DFT results

PET-MAD-S 1.6 (machine-learned potential) gives tetragonal H5K3Zn [No. 140] (under biaxial strain of -1.5% in the (001) plane) a volume of 16.7 Å³/atom. When unstrained H5K3Zn (I4/mcm) is measured, the volume is 17.83 Å³/atom (diffraction). PET-OMAD-S (machine-learned potential) predicts that Ti3P-type SiTa3 (+1.6% strain along [001], no Poisson relaxation) has an energy relative to the unstrained cell of 3.752 meV/atom and a uniaxial stress, positive in tension of 4.444 GPa. LDA predicts that monoclinic Ag3Cu3Sn2 [No. 6] (uniaxially strained by -0.75% along [010]) has a volume of 15.5 Å³/atom. rSCAN predicts that GeSiC2 [Pmm2] has a density of states within about 0.2 eV of the Fermi level of 0.236 states/eV per atom and a mean Fermi velocity of 7.959 10⁵ m/s. PBE gives monoclinic Al6As3P2Sb [No. 8] (uniaxially strained by +0.8% along [001]) an electron effective mass of 0.17 m_e. PBE gives hexagonal N3Ta2V [No. 187] (remark: without LO-TO splitting) a highest zone-center phonon of 618 cm-1. PET-OMat-S (machine-learned potential) predicts that HfTiO4 [Cm] has a volume of 13.5 Å³/atom. HSE06 gives brownmillerite In2O5Sr2 a calculated band gap of 2.23 eV.